DFT results

cubic BaTiO3 (Pm-3m) by revPBE+D3 => average volume per atom 12.7 Å³ per atom [observed: volume = 12.87 Å³/atom (diffraction)]
zircon-type terbium vanadate by RPBE => stiffness matrix element C33 276 GPa, stiffness matrix element C44 42.4 GPa, stiffness matrix element C66 18.1 GPa [observed: C66 = 13.1 GPa]
n = 2 Ruddlesden–Popper Sr₃Ti₂O₇ by HSE06 hybrid DFT => ΔHf -3.22 eV atom⁻¹
wurtzite GaN (P63mc), on the r2SCAN structure by r2SCAN with independent particles and G0W0's gap, at 589 nm => RI 2.25, Δn 0.0283 [observed: refractive index = 2.32 (at 1550 nm)]
zincblende boron phosphide (F4̄3m, No. 216) by r2SCAN, harmonic (remark: without LO-TO splitting) => highest-frequency Γ mode without LO–TO splitting 818 cm⁻¹ [observed: highest zone-centre phonon = 794 cm⁻¹ (zinc blende, 300 K, Raman scattering)]
Bi₂I₄O₁₃ (P2₁2₁2₁, No. 19) by vdW-DF2 => average volume per atom 17.3 Å³ per atom [observed: volume = 15.62 Å³/atom (163 K, diffraction)]
nickel tungstate (P2/c, No. 13), on the r2SCAN+U structure by LAK => calculated min. direct gap 2.65 eV [observed: NiWO4 (P2/c): smallest direct gap = 3.0 eV (nanostructure, UV-Vis-NIR absorbance)]
pyrite-type nickel disulfide (Pa3̄, No. 205) by HSEsol => compression modulus 100 GPa [observed: bulk modulus = 109 GPa (vaesite, linear P-V fit to 4 GPa, static compression)]
rock-salt BaTe (Fm-3m), on the r2SCAN+rVV10 structure by HSE06 hybrid DFT => calculated electronic band gap 2.30 eV
LiSAF (P3̄1c, No. 163) by r2SCAN+D3 => ΔHf -3.89 eV atom⁻¹
B2 ScPt (Pm-3m) by LAK => ΔHf -1.29 eV atom⁻¹ [observed: formation enthalpy = -209.6 kJ/mol]
B2 cesium chloride by RPBE => a 4.385 Å [observed: a = 4.11 Å (CsCl type, form stable below 445 C)]